{"formula": "NbSSe3Sn", "case": "ultrathin sheet", "xc": "revPBE", "density of states within about 0.2 eV of the Fermi energy [states/eV per atom]": 0.410}
{"formula": "hexagonal Mo2SSe3", "sg": "P-6m2", "xc": "SCAN", "electron effective mass [m_e]": 0.66}
{"formula": "CuBiSeCl2", "sg": "Cmcm", "case": "+0.8% biaxial strain in the (001) plane", "xc": "PET-MAD-S 1.6+D3(BJ) (machine-learned potential)", "E(ε) − E(0) [meV per atom]": 0.447, "mean in-plane normal stress in the tension-positive convention [GPa]": 0.398}
{"formula": "cubic nickel", "sg": "Fm-3m", "xc": "DFT (PBE)", "Debye temperature from elastic wave velocities [K]": 483.9, "experiment": "Debye temperature 450 K (fcc)"}
{"formula": "CaF2-type cobalt disilicide", "case": "biaxially strained by -1.5% in the (001) plane", "xc": "GFN1-xTB (tight binding)", "V/N [Å3/atom]": 13.6, "experiment": "unstrained CoSi2 (Fm-3m): volume 12.87 Å³/atom (diffraction)"}
{"formula": "orthorhombic C8Ta7Ti", "sg": "Pmmm", "case": "biaxially strained by +1.6% in the (001) plane", "xc": "PET-OMat-S (machine-learned potential)", "E(ε) − E(0) [meV per atom]": 10.13, "mean in-plane normal stress in the tension-positive convention [GPa]": 8.939}
{"formula": "orthorhombic C7GeSn2", "sg": "Imm2", "xc": "DFT-LDA", "heat of formation [eV per atom]": 1.04}
{"formula": "cubic AsFeSi", "sg": "F-43m", "xc": "DFT-LDA", "computed Eg [eV]": 0.00}
{"formula": "TaNbN2", "sg": "Imm2", "xc": "DFT (PBE)", "directional harmonic mean hole mass ⟨1/mh*⟩⁻¹ [m_e]": 0.170}
{"formula": "trigonal Al2GaN4Y", "sg": "P3m1", "case": "under uniaxial strain of -1% in the [0001] direction", "xc": "DFT (PBE)", "total (electronic + ionic) dielectric constant": 11.4}
{"formula": "tetragonal NbO6Sr2Zr", "sg": "I4/m", "case": "biaxially strained by +2.4% in the (100) plane", "xc": "SCAN", "density of states within about 0.2 eV of the Fermi energy [states/eV per atom]": 0.262}
{"formula": "cubic CoTi2", "sg": "Fm-3m", "xc": "DFT (PBEsol)", "density of states within about 0.2 eV of the Fermi energy [states/eV per atom]": 0.965, "average Fermi velocity [10⁵ m/s]": 3.032, "elastic tensor component C11 [GPa]": 226.5, "elastic tensor component C12 [GPa]": 97.16, "elastic tensor component C44 [GPa]": -6.20}
{"formula": "RuCo2NiSi8", "sg": "P4/mmm", "case": "at 2 GPa", "xc": "GFN1-xTB (tight binding)", "remark": "doubtful: it relaxed to a cell whose proportions differ from the given one's by over 8%", "V/N [Å3/atom]": 14.5}
{"formula": "rhombohedral SSeZn2", "sg": "R3m", "xc": "DFT (PBEsol)", "frequency of the lowest Γ-point optical mode (negative values denote imaginary frequencies) [cm-1]": 60.87, "average high-frequency dielectric constant": 6.718, "mean long-wavelength refractive index": 2.592}
{"formula": "trigonal Hf3S4Se2", "sg": "P-3m1", "xc": "DFT-LDA", "V/N [Å3/atom]": 21.5}
{"formula": "rutile-type nickel fluoride", "xc": "HSE06 hybrid DFT", "computed smallest direct gap [eV]": 5.949, "max. atomic spin moment ms [μB]": 1.792, "experiment": "band gap 9.0 eV, ordered moment 2 μB (rutile, for Ni)"}
{"formula": "Mo2S3Se", "case": "sheet", "xc": "PW91", "computed smallest direct gap [eV]": 1.728}
{"formula": "tetragonal GeSc2Se2Te2", "sg": "I-4m2", "xc": "r2SCAN meta-GGA", "electron effective mass [m_e]": 0.38}
{"formula": "cubic Co3NTl", "sg": "Pm-3m", "case": "treated as non-magnetic", "xc": "vdW-DF", "density of states within about 0.4 eV of the Fermi energy [states/eV per atom]": 1.444, "ΔE vs. the FM-initialized calculation [meV per Co atom]": 81.48}
{"formula": "IrCoSi2", "sg": "P21", "case": "+2.4% biaxial strain in the (001) plane", "xc": "DFT (PBEsol)", "V/N [Å3/atom]": 12.3}
{"formula": "GaAl2PAs2", "sg": "Cm", "case": "-2.25% biaxial strain in the (001) plane", "xc": "SevenNet-0+D3(BJ) (machine-learned potential)", "V/N [Å3/atom]": 21.4}
{"formula": "orthorhombic As2Ga2InP", "sg": "Imm2", "xc": "PET-OMat-S (machine-learned potential)", "V/N [Å3/atom]": 24.6}
{"formula": "rhombohedral GeSSnTe", "sg": "R3m", "case": "under +2.25% shear between [1-100] and [0001]", "xc": "HSE06@PBE", "computed Eg [eV]": 0.49}
{"formula": "scheelite-type AgTcO4", "sg": "I41/a", "case": "+1% uniaxial strain along [001]", "xc": "r²SCAN+SOC", "E(ε) − E(0) [meV per atom]": 0.124, "σ_uniaxial (tensile > 0) [GPa]": 0.285}
{"formula": "trigonal AlInN2", "sg": "P3m1", "case": "under uniaxial strain of +1% in the [0001] direction", "xc": "DFT (PBEsol)", "E(ε) − E(0) [meV per atom]": 1.093, "σ_uniaxial (tensile > 0) [GPa]": 2.855}
{"formula": "hexagonal barium hydride chloride", "sg": "P6_3/mmc", "xc": "RPBE", "remark": "doubtful: it relaxed to a cell whose proportions differ from the given one's by over 8%", "computed Eg [eV]": 3.68}
{"formula": "body-centered cubic strontium", "xc": "r2SCAN meta-GGA", "compression modulus [GPa]": 10, "experiment": "Sr (fcc, Fm-3m): bulk modulus 11.61 GPa (298 K, annealed)"}
{"formula": "tetragonal lithium manganese arsenate", "sg": "I-4", "case": "under uniaxial strain of -1.6% in the [001] direction", "xc": "DFT (PBE)", "a [angstrom]": 5.013, "lattice parameter c [angstrom]": 7.824, "density [g/cm³]": 3.391, "mean NN distance [angstrom]": 1.819, "min. O–1NN distance [angstrom]": 1.727, "d_max from O to its first coordination shell [angstrom]": 1.727}
{"formula": "monoclinic AsNb3P2", "sg": "Cm", "xc": "DFT (PBE)", "a [angstrom]": 12.02, "unit cell dimension b [angstrom]": 3.399, "lattice parameter c [angstrom]": 10.12, "density [g/cm³]": 6.959, "mean NN distance [angstrom]": 2.551, "β (conventional cell) [degrees]": 106.3}
{"formula": "cubic CsO6Os2", "sg": "Fd-3m", "xc": "DFT (PBEsol)", "a [angstrom]": 10.17, "density [g/cm³]": 7.688, "mean NN distance [angstrom]": 2.052, "experiment": "a = 10.149 Å (β-pyrochlore)"}
{"formula": "L10 FePt", "sg": "P4/mmm", "case": "+1.6% biaxial strain in the (001) plane, other dimensions held", "xc": "r2SCAN meta-GGA", "net spin moment [Bohr magnetons per atom]": 1.80, "experiment": "unstrained FePt (P4/mmm): net moment 1.7 μB/atom"}
{"formula": "bcc silver", "xc": "SCC-DFTB (tight binding)", "V/N [Å3/atom]": 19.3, "experiment": "Ag (Fm-3m): volume 17.05 Å³/atom (293 K, diffraction)"}